Compound; Symmetry; Case; Functional; Remark; Result; experiment
RbCO₂; Pbam; (010) facet, 11.3 Å thick film; GGA-PBEsol; -; electron work function 3.85 eV; -
ordered Na₀.₅Li₀.₅Mg₂InSe₄; Pm; -; PET-OMAD-S (machine-learned potential); -; θD^el 192.4 K; -
Cu₂Ti₃O₈; C2/m; -; r2SCAN+D3(BJ)-ATM; not the ground state; maximum local spin moment 0.682 μB; -
gallium oxide; Pbcn; (010) facet, 5.0 Å thick film; HSEsol; -; computed min. direct gap 2.865 eV; bulk Ga2O3 (β, C2/m): smallest direct gap 4.9 eV (ARPES)
LiO; Pnma; -; r²SCAN; -; mean atomic volume 8.0 Å^3/atom; LiO (P63/mmc): volume 8.37 Å³/atom (diffraction)
CaYPt₂; Fm-3m; (110) facet, 4.9 Å thick film; TM; -; electron work function 2.87 eV; -
FeIr₂Ni₈; C2/m; -; HISS; -; magnetic moment per atom 1.10 μB/atom; -
ZrMo₂N₃; P6₃/mcm; V_{Mo} (q = 0), 36-atom cell, μi = μi(pure element); GGA-PBEsol; -; formation enthalpy 1.42 eV; -